Simulation summary

At the WC level, MgCdC2N4 [R-3m] (at the lattice parameters of MgZnC2N4) shows a directionally averaged hole effective mass (harmonic mean) of 1.065 m_e. According to DFT (r2SCAN), SrC6 [Pm-3m] (remark: doubtful) has an atomic volume of 9.9 Å³/atom. According to DFT (r2SCAN), Rb2CsRuF6 [Fm-3m] (remark: doubtful: the average over energy may be far from the value at the Fermi level itself, and can even change the other way) has a density of states within about 0.2 eV of the Fermi energy of 0.822 states/eV per atom. According to DFT (r2SCAN), FePd4Ni4 [I4/mmm] (under biaxial strain of -1.5% in the (110) plane) has a theoretical energy gap of 0.00 eV. According to DFT (r2SCAN), Fr4HgP2 [R-3m] has a bulk modulus B_0 of 14 GPa. At the TM level, YTiNbIr2 [I-4m2] shows a density of states within about 0.2 eV of the Fermi energy of 0.696 states/eV per atom. According to r²SCAN+D3(BJ), C6H10Cl4N4Pt [P-1] (0.5 GPa) (remark: doubtful) has a directionally averaged hole effective mass (harmonic mean) of 4.313 m_e. At the hybrid DFT (HSE06) level, Cd6STe5 [P3m1] shows an a-axis lattice constant of 4.566 angstrom, a lattice parameter c of 22.40 angstrom, a theoretical density of 5.520 g/cc and a mean nearest-neighbour distance of 2.766 angstrom. At the DFT (LDA) level, B2 TiCo [Pm-3m] shows a theoretical energy gap of 0.00 eV. Experimentally, it has a band gap of 0 eV (a metal, no gap). According to SevenNet-0 (machine-learned potential), Ti2Cr6C4AsP3 [Cm] (remark: without LO-TO splitting) has an ω_max(Γ) of 642 cm-1. According to OFR2, ZrPdPtTl [F-43m] has a density of states within about 0.2 eV of the Fermi energy of 0.619 states/eV per atom and a mean carrier speed at the Fermi energy of 4.667 10⁵ m/s. According to DFT (r2SCAN), HfWO4 [I41md] (remark: doubtful) has an atomic volume of 11.8 Å³/atom. According to DFT-PBEsol, Hf2PdNi3Al2 [P3m1] (-1% uniaxial strain along [11-20]) has a density of states within about 0.2 eV of the Fermi energy of 0.595 states/eV per atom, a strain-induced change in total energy of 0.904 meV/atom and a longitudinal stress in uniaxial tension (+) or compression (−) of -1.838 GPa. At the DFT-PBEsol level, RuMn3Ag2 [Pm] shows a density of states within about 0.2 eV of the Fermi energy of 1.051 states/eV per atom, a spin polarization near E_F of -6.47 % and a maximum spin magnetic moment on a single atom of 3.514 μ_B. According to SevenNet-l3i5 (machine-learned potential), SrGeP2O8 [C2/m] (under biaxial strain of +2.4% in the (001) plane) has an atomic volume of 13.2 Å³/atom. As measured, unstrained SrGeP2O8 (C2/c) has a volume of 12.17 Å³/atom (293 K, diffraction). At the DFT (r2SCAN) level, MoCr2C [Cmcm] shows an atomic volume of 10.5 Å³/atom. According to PET-OMAD-S (machine-learned potential), MgPb3TeSe3 [Pm] has an atomic volume of 28.0 Å³/atom. According to hybrid DFT (HSE06), InS [Pnnm] (+1.5% uniaxial strain parallel to [001]) has a longest In–neighbour distance in the first coordination sphere of 2.804 angstrom and a mean transverse strain ε_trans of -0.541 %. At the r²SCAN+rVV10 level, In2Te3 [P3m1] shows a density of states within about 0.2 eV of the Fermi energy of 0.307 states/eV per atom and an energy relative to the F-43m phase of 207.9 meV/atom. At the rVV10 level, MoTe2 [C2/m] shows a bulk modulus B_0 of 41 GPa. As measured, MoTe2 (P63/mmc) has a bulk modulus of 39.4 GPa (by x-ray diffraction under pressure, on a powder). At the DFT (r2SCAN) level, NiAg [Pmma] shows a magnetization M of 0.26 μ_B/atom. According to DFT (LDA), La3Cu4Sn4 [I-43m] (remark: doubtful: it includes the strain energy of another functional's geometry) has a ΔH_f of -0.39 eV per atom. At the DFT-PBEsol level, NaMg2AlSeS3 [Cm] (ε_biax = +2% in the (010) plane, all other strains zero) shows a conduction-band effective mass of 0.25 m_e. According to HISS, Mg3Y2Lu2Co2 [P2/m] has a theoretical energy gap of 0.00 eV.